Simulation summary

Q: What does RPBE give for PbFeO(BO3) [Pnma]?
A: The a-axis length is 7.650 Å, the lattice parameter b is 6.094 Å and the lattice constant c is 8.441 Å.
As measured, it has a = 6.984, b = 5.974, c = 8.345 Å (diffraction, on the paper's own axes).

Q: What does HSE06+D3 give for rock-salt BaSe [Fm-3m]?
A: The a-axis length is 6.524 Å.
Experimentally, it has a = 6.59 Å (powder, X-ray diffraction).